formula; space group; system; functional; V/N [Å^3/atom]; measured
ordered MgGa1.5Al0.5O4; R3m, no. 160; -2.25% biaxial strain in the (0001) plane; GGA-PBEsol; 9.8; -
ZrTe3; P21/m, no. 11; -; rVV10; 30.5; volume 28.95 Å³/atom (293 K, diffraction)
Ga2Cu3Ni; P-3m1, no. 164; -; GGA-PBEsol; 12.4; -
ordered Ga0.5Al0.5P0.25Sb0.75; R3m, no. 160; -; DFT-LDA; 26.0; -
PtPdTe2O6; P-1, no. 2; -; DFT-LDA; 14.3; -
Cd3BeS2Se2; R3m, no. 160; -; GGA-PBEsol; 23.5; -
CaMgBi; I4/mmm; -; r²SCAN; 28.2; -
A15 V3Sb; Pm-3n; -; HSE12s; 14.4; volume 14.71 Å³/atom (diffraction)
SnSc3O; Pm-3m, no. 221; -; GGA-PBEsol; 17.0; -
K2Ca2SbBi; P4mm, no. 99; -; PBEsol+D3(BJ); 36.3; -
SnMgO3; P21/m, no. 11; -1.5% biaxial strain in the (001) plane; rVV10; 13.9; -
Rh5Ta3; Cmmm, no. 65; -1.6% biaxial strain in the (001) plane; r²SCAN; 15.0; -
AlSr2O3H; I4mm, no. 107; at 12 GPa; PET-OMat-S (machine-learned potential); 12.0; -
ordered Mg0.5Zn0.5S0.25Te0.75; Cm, no. 8; -; vdW-DF3-opt2; 28.3; -
Cu2ZrSe3; C2/m; -; GGA-PBEsol; 20.3; -
ordered InP0.5As0.5; Pmn21, no. 31; -; GGA-PBEsol; 26.7; -